Simulation summary

formula & space group & method & result & lab value \\
\hline
Cu-Au-In compound CuAuIn & No. 74 & DFT (r2SCAN) & unscreened intraband plasma energy 6.69 eV; minimum unscreened plasma energy over polarizations 6.19 eV; first (lowest) plasmon energy 11.52 eV; Q$_{LSP}$ (−ε′/ε″) at 633 nm 0.69; solar absorptance of an opaque sample 27 %; luminous transmittance T$_{lum}$ for a 10 nm thin film 23 % & - \\
chromium iron aluminum carbide (CrFe$_2$AlC) & No. 123 & DFT (r2SCAN) & E$_{form}$ -0.01 eV per atom & - \\
lanthanum silver selenide (LaAgSe$_2$) & No. 9 & r²SCAN+rVV10 & E$_{form}$ -1.43 eV per atom & - \\
Ta-Pd compound Ta$_2$Pd & No. 69 & DFT (r2SCAN) & bare plasma frequency ω$_{pl}$ 5.79 eV; rms Fermi velocity ⟨v_F²⟩^(1/2) 5.42 ×10⁵ m/s; product of resistivity and mean free path 8.44 ×10⁻¹⁶ Ω m²; minimum unscreened plasma frequency 4.92 eV; largest principal value of ω$_p$ 6.93 eV; electrical resistivity times electron mean free path (ρ·λ) for transport along the best axis 5.37 ×10⁻¹⁶ Ω m² & - \\
V-Ir compound VIr$_3$ & No. 221 & DFT (r2SCAN) & volume per atom 13.8 Å³/atom & volume = 13.85 Å³/atom (diffraction) \\
La-Ag-Zn compound La$_4$AgZn & No. 123 & DFT (r2SCAN) & ε$_2$^inter(0.5 eV) 52; ε$_2$^inter(0.75 eV) 43; ε$_2$^inter(1 eV) 35; ε$_2$^inter(1.25 eV) 31; ε$_2$^inter(1.5 eV) 27; ε$_2$^inter(2 eV) 22 & - \\
weissbergite (TlSbS2) & P-1 & r²SCAN+rVV10 & number of 3p electrons per sulfur atom in filled states 4.6; normalized first moment of the occupied S 3p projected density of states about the VBM -2.39 eV & - \\
K4CaZn3F12 & Im-3m & DFT (r2SCAN) & minimum Zn–F interatomic distance 1.96 Å; minimum Ca–F interatomic distance 2.18 Å; minimum K–F interatomic distance 2.93 Å & - \\
palladium platinum fluoride (PdPtF$_6$) & No. 148 & GW (G₀W₀@r²SCAN) & calculated band-gap energy 3.39 eV & - \\
PdTi6N4 & Cmcm & DFT (r2SCAN) & volume per atom 11.4 Å³/atom & - \\
NaSrBiSe3 & P21/m & r²SCAN+rVV10 shifted to the HSE06 gap & refractive index n (λ → ∞) 2.76; high-frequency dielectric constant ε$_∞$ 7.59; refractive index n (λ = 589 nm) 3.12; long-wavelength Δn 0.144; Δn at 589 nm 0.265; threshold energy for direct absorption of 1 per micrometer 2.44 eV & - \\
V-Ni-Pd compound VNi$_6$Pd & No. 123 & DFT (r2SCAN) & G 84.5 GPa; tensile modulus 224 GPa; Poisson's ratio 0.33; crystal density 9.39 g/cm³; bulk modulus 216 GPa; universal anisotropy 1.3 & - \\